| compound | symmetry | case | observed | functional | remark | result |
|---|---|---|---|---|---|---|
| MoNZr2 | Immm | - | - | HSE06 | - | cell volume per atom 16.6 Å³ per atom |
| ordered BCl1.5I1.5 | Pm | - | - | rVV10 | - | ΔE_f -0.74 eV atom⁻¹ |
| Cl2LiTl | Cmcm | +3% biaxial strain in (010), no Poisson relaxation | - | SOGGA | - | computed band-gap energy 3.31 eV |
| PtMn | R-3m | - | - | r²SCAN | not the ground state; doubtful | frequency of the lowest Γ-point optical mode (negative values denote imaginary frequencies) 54.23 cm^-1 |
| hexagonal SZn | - | [0001]–[11-20] shear strain: +1.5% | unstrained SZn (2H, P63mc): band gap 3.91 eV (2 K, gap at Gamma) | DD-PBE0 | - | computed direct band gap 3.466 eV |
| CuTi2V | P42/mmc | - | - | r²SCAN | - | frequency of the lowest Γ-point optical mode (negative values denote imaginary frequencies) 145.5 cm^-1 |
| CsInO2 | R-3m | - | - | PBEsol | - | frequency of the lowest Γ-point optical mode (negative values denote imaginary frequencies) 57.06 cm^-1; average electronic part of the relative permittivity 4.672; direction-averaged n(0) 2.162; optical birefringence (extraordinary minus ordinary) -0.092 |
| L10 IrNb | - | (110) plane strained biaxially by -1.6% | unstrained IrNb (P4/mmm): volume 15.67 Å³/atom (diffraction) | r²SCAN | - | cell volume per atom 15.7 Å³ per atom |